DFT results

Task: estimate the r²SCAN result for HfRe (Pm-3m).
Answer: V/N 17.4 Å³ per atom

Task: estimate the r²SCAN result for tetragonal Mn2Co3Ni2Ga (P4mm, #99).
Answer: V/N 11.8 Å³ per atom

Task: estimate the r²SCAN result for trigonal La2Co15Br2 (P-3, #147).
Answer: V/N 16.7 Å³ per atom

Q: What does r²SCAN give for tetragonal Be3Co2S5 (I-4m2, #119)?
A: The V/N is 15.8 Å³ per atom.

Task: estimate the r²SCAN result for CuNi3O4 (I4/mmm).
Answer: V/N 9.1 Å³ per atom

Q: What does r²SCAN give for Ba2AlF7 (P42/m)?
A: The V/N is 16.9 Å³ per atom.

Q: What does r²SCAN give for tetragonal Ba2MgO2Cl2 (I4/mmm, #139)?
A: The V/N is 20.4 Å³ per atom.

Experimentally, CoBe (Pm-3m) has a volume of 8.85 Å³/atom (diffraction).
Task: estimate the r²SCAN result for CoBe (Pm-3m).
Answer: V/N 8.5 Å³ per atom

As measured, SrMnO3 (P63/mmc) has a volume of 11.64 Å³/atom (diffraction).
Q: What does r²SCAN+rVV10 give for cubic SrMnO3 (strontium manganite) (Pm-3m, #221)?
A: The V/N is 10.8 Å³ per atom.

Q: What does r²SCAN give for hexagonal DyNi4B (P6/mmm, #191)?
A: The V/N is 12.1 Å³ per atom.

When BaAl(BO3)F2 (P63/m) is measured, the volume is 12.12 Å³/atom (diffraction).
Q: What does r²SCAN give for hexagonal BaAl(BO3)F2 (BABF) (P-62c, #190)?
A: The V/N is 12.1 Å³ per atom.

Task: estimate the r²SCAN result for tetragonal HfCoNi (I4mm, #107).
Answer: V/N 14.1 Å³ per atom

Task: estimate the r²SCAN result for tetragonal KCo2Se2 (I4/mmm, #139).
Answer: V/N 20.8 Å³ per atom

Task: estimate the LDA result for tetragonal ZnTh(BO3)2 (P-421m, #113).
Answer: V/N 11.9 Å³ per atom